Calculated properties

[optB88-vdW] hafnium diselenide (HfSe2) in Fm-3m: calculated band gap Eg = 0.0 eV; vs measured: HfSe2 (P-3m1): band gap = 1.13 eV
[LDA] Au1 Rb1 Se1 in Cmcm: calculated band gap Eg = 1.6 eV
[PBE] ordered PbHf0.5Ti0.5O3 in Pmm2: calculated band gap Eg = 2.3 eV
[AM05] ordered Cd0.125Zn0.875O in Amm2: calculated band gap Eg = 0.6 eV
[PBE] ordered Sn0.5Si2.5C in Cm, +3% biaxial strain in the (001) plane: calculated band gap Eg = 0.0 eV
[PBE] O4 Ta1 V1 in I41md: calculated band gap Eg = 0.0 eV
[PBE+D3(BJ)] S6 Sn1 Ta1 Ti1 in P3m1, at 4 GPa: calculated band gap Eg = 0.0 eV
[PBEsol] O6 S1 W1 in P4/mmm: calculated band gap Eg = 0.0 eV
[HSE06@PBE] As3 Ga2 In4 P3 in Cm: calculated band gap Eg = 0.9 eV
[PBE] ordered ZnZr0.5Ti0.5O3 in C2/m, +2% biaxial strain in the (001) plane, other dimensions held: calculated band gap Eg = 2.3 eV
[PBE] ordered Sr0.5Ca0.5PbO3 in Imm2: calculated band gap Eg = 0.7 eV
[BLYP] BaPbHfZrO6 in Pmmm: calculated band gap Eg = 3.5 eV
[vdW-DF-cx] ordered CsSnCl1.5Br1.5 in P4mm: calculated band gap Eg = 0.8 eV; vs measured: CsSnCl1.5Br1.5 (alloy, Pm-3m): band gap = 2.26 eV (diffuse reflectance)
[HSE03] rock-salt strontium sulfide: calculated band gap Eg = 3.2 eV; vs measured: band gap = 4.1 eV (298 K)
[PBEsol0] In1 O4 Sc1 Zn1 in R3m: calculated band gap Eg = 4.1 eV
[r2SCAN] LiZnF3 in Pm-3m: calculated band gap Eg = 1.9 eV
[HSE06] YbMg2Bi2 in P-3m1, +2.4% biaxial strain in the (0001) plane, other dimensions held (remark: 4f levels left out): calculated band gap Eg = 0.6 eV; vs measured: unstrained YbMg2Bi2 (P-3m1): band gap = 0.3 eV (powder, thermal gap from Arrhenius fit of intrinsic resistivity)
[r2SCAN] ordered Mg0.5Hg0.5F2 in Cmmm, +1.6% biaxial strain in the (100) plane, other dimensions held: calculated band gap Eg = 2.5 eV
[HSE06@PBE] zirconium diselenide (ZrSe2) in Pbcn: calculated band gap Eg = 0.9 eV; vs measured: ZrSe2 (P-3m1): band gap = 1.18 eV
[GW (G0W0 from PBE)] FeSi-type RuSi in P213 (remark: doubtful: the step to a band edge, which was taken from another method's bands, may not hold here): calculated band gap Eg = 0.3 eV; vs measured: band gap = 0.31 eV (activated resistivity)
[HSE06@PBE] Mg1 O3 Zn2 in Imm2, +2.4% uniaxial strain along [001]: calculated band gap Eg = 3.2 eV; vs measured: Mg1 O3 Zn2 (alloy, P63mc): band gap = 3.99 eV (film, optical transmission)
[PBEsol] Pb3TiZr2O9 in Cmmm, at 12 GPa: calculated band gap Eg = 2.5 eV
[AM05] ordered Ba0.5Sr0.5HfO3 in P4/mmm, +0.8% uniaxial strain along [100]: calculated band gap Eg = 3.5 eV
[HSE06@PBE] Ca1 Cd2 O4 Zn1 in P3m1: calculated band gap Eg = 1.8 eV